First-principles data

Nb₂FeTe₃S₃ [Cm] by rVV10 -> net magnetic moment 0.24 μB/atom
MgFe6Ge4, (0001) film, about 13 Å thick (on the ordered crystal's own axes), with Pb for the outermost Ge by vdW-DF-C09 -> net magnetic moment 0.92 μB/atom
RhFrF₆ [R3̄] by PBEsol -> net magnetic moment 0.25 μB/atom
(001) NiIr₂O₆ surface [P4₂/mnm], 9.2 Å slab by LDA -> net magnetic moment 0.08 μB/atom
Ni₃CuPd₄Mn [Fmm2] by r²SCAN -> net magnetic moment 0.82 μB/atom
(100) Ni₃V₂ surface [Cmcm], 12.6 Å slab by PBEsol -> net magnetic moment 0.42 μB/atom
(100) stannite SnFeCu₂S₄ surface, 10.8 Å slab by LDA (remark: not the ground state) -> net magnetic moment 0.43 μB/atom
Pt₃Co [R3̄m] by r²SCAN -> net magnetic moment 0.77 μB/atom; vs lab value: Co0.25Pt0.75 (Pm-3m): saturation moment per atom = 0.61 μB